Simulation summary

GaBSi4P2 (I-4) by mBEEF → energy of formation -0.1 eV per atom
InGa5Se5S (Cm) by r2SCAN+D3(BJ)-ATM → energy of formation -0.7 eV per atom
Ti4TaMo3C6 (P1) by PBEsol → energy of formation -0.6 eV per atom
CsBeF3 (P212121) by r2SCAN (remark: doubtful: it includes the strain energy of another functional's geometry) → energy of formation -3.3 eV per atom
Ta6CN5 (Amm2) by OFR2 (remark: doubtful: it includes the strain energy of another functional's geometry) → energy of formation -1.2 eV per atom
TiSnSi2O8 (Pmmm) by r2SCAN → energy of formation -2.6 eV per atom
Ti4MoC5 (R-3m) by LDA (remark: doubtful: it includes the strain energy of another functional's geometry) → energy of formation -0.8 eV per atom
BaIrO3 (P63mc) by optB88-vdW (remark: doubtful: it includes the strain energy of another functional's geometry) → energy of formation -2.0 eV per atom
A15 triniobium tin by LAK → energy of formation -0.2 eV per atom [measured: NbSn0.3333 (alloy, Pm-3n): formation enthalpy = -21.59 kJ/mol (298 K, Knudsen effusion mass spectrometry at high temperature)]
Ni2AgCuIn8 (P422) by PBEsol → energy of formation -0.1 eV per atom
SnGe3 (C2) by PBEsol → energy of formation 0.0 eV per atom
CdHg2Te3 (I-4m2) by r2SCAN+D4+SOC (remark: doubtful: it includes the strain energy of another functional's geometry) → energy of formation -0.3 eV per atom
CdHg3Se4 (Pmn2_1) by r2SCAN → energy of formation -0.4 eV per atom
SbVO4 (Pbcn) by PBEsol → energy of formation -1.9 eV per atom
MgHf2C (R3m) by BEEF-vdW (remark: doubtful: it includes the strain energy of another functional's geometry) → energy of formation -0.5 eV per atom
Sc6Sb3AsSe2 (C2/m) by r2SCAN+D3(BJ) → energy of formation -1.5 eV per atom
RbSnCl2I (P-1) by r2SCAN → energy of formation -1.5 eV per atom
V3PdCu (I4mm) by HSE06 (remark: doubtful: it includes the strain energy of another functional's geometry) → energy of formation -0.1 eV per atom
Y2Cu2Ga (C2/c) by LDA (remark: doubtful: it includes the strain energy of another functional's geometry) → energy of formation -0.4 eV per atom
Ta3GaN (Cmcm) by LDA (remark: doubtful: it includes the strain energy of another functional's geometry) → energy of formation -0.8 eV per atom
strontium orthostannate (Sr2SnO4) (Cmce) by PBEsol → energy of formation -2.5 eV per atom
AuAg3 (C2/m) by PBEsol → energy of formation 0.0 eV per atom
Ca6Zn5Ga (Cmmm) by vdW-DF (remark: doubtful: it includes the strain energy of another functional's geometry) → energy of formation -0.3 eV per atom
discandium carbide (Sc2C) (R-3m) by BEEF-vdW (remark: doubtful: it includes the strain energy of another functional's geometry) → energy of formation -0.5 eV per atom
V8Sn (I4/mmm) by N12 (remark: doubtful: it includes the strain energy of another functional's geometry) → energy of formation 0.0 eV per atom
copper metasilicate (CuSiO3) (Pmma) by MACE-MPA-0 (machine-learned potential) (remark: not the ground state; doubtful: it includes the strain energy of another functional's geometry) → energy of formation -2.0 eV per atom
La3CSb (P6_3/mmc) by PET-MAD-S 1.6 (machine-learned potential) → energy of formation -0.7 eV per atom
cesium manganese tribromide (CsMnBr3) (P6_3/mmc) by SevenNet-l3i5 (machine-learned potential) (remark: not the ground state) → energy of formation -1.3 eV per atom
Mg6Ga5N (R-3c) by HSE06 → energy of formation -0.2 eV per atom
Sr3Ir2Ga4 (C2/m) by HSE06 (remark: doubtful: it includes the strain energy of another functional's geometry) → energy of formation -0.5 eV per atom
Mg8Bi (I4/mmm) by HSE06 (remark: doubtful: it includes the strain energy of another functional's geometry) → energy of formation 0.0 eV per atom
RbKAg2Te2 (P-3m1) by PBEsol → energy of formation -0.6 eV per atom